Calculated properties

GaRhF6 [P2_1/c]
functional: r2SCAN meta-GGA
heat of formation: -2.35 eV atom⁻¹

Sr3Tm2Si5 [P2_1/m]
functional: r2SCAN meta-GGA
theoretical density: 5.03 g/cm^3
ΔE vs. competing phases: 40 meV atom⁻¹
electronic density of states at the Fermi level N(EF): 0.35 per eV per atom

PdSn [P6_3/mmc]
functional: r2SCAN meta-GGA
V/N: 20.1 Å³/atom
observed: PdSn (Pnma): volume = 18.74 Å³/atom (diffraction)

MgNiFeSnSe4 [Cmcm]
functional: r²SCAN+rVV10
remark: the magnetic order is undecided
net spin moment: 0.41 μ_B/atom

Sc3TiMnP5 [P3m1]
functional: r²SCAN+rVV10
remark: the magnetic order is undecided
net spin moment: 0.39 μ_B/atom

Ir2AsO5 [C2/m]
functional: r²SCAN+rVV10
theoretical density: 9.78 g/cm^3
ΔE vs. competing phases: 142 meV atom⁻¹
cohesive energy: 4.97 eV atom⁻¹

Hf2SnO6 [Pbcn]
functional: r²SCAN+rVV10
theoretical density: 8.76 g/cm^3
ΔE vs. competing phases: 44 meV atom⁻¹
cohesive energy: 6.95 eV atom⁻¹

LaHfNbO5 [P2_1]
functional: r²SCAN+rVV10
theoretical density: 7.78 g/cm^3
ΔE vs. competing phases: 28 meV atom⁻¹
cohesive energy: 7.50 eV atom⁻¹

Zr3TiMnRuO [F-43m]
functional: r2SCAN meta-GGA
theoretical density: 7.29 g/cm^3
ΔE vs. competing phases: 28 meV atom⁻¹
cohesive energy: 5.98 eV atom⁻¹
electronic density of states at the Fermi level N(EF): 0.59 per eV per atom

BeAlVO4 [Pnma], double counting: following, bands: pbesol, kelvin: 600
functional: PBEsol+DMFT at 600 K, paramagnetic
DMFT band gap in the paramagnetic phase: 1.5 eV
largest long-time local moment (z component, paramagnetic DMFT): 1.98 μB
largest single-axis instantaneous local moment from dynamical mean-field theory: 2.15 μB

ZrOSe [Pnma]
functional: HSE06 hybrid DFT
calculated Eg: 2.48 eV

Ni2Pt3 [P-3m1]
functional: r2SCAN meta-GGA
theoretical density: 16.82 g/cm^3
ΔE vs. competing phases: 8 meV atom⁻¹
cohesive energy: 5.39 eV atom⁻¹
electronic density of states at the Fermi level N(EF): 0.45 per eV per atom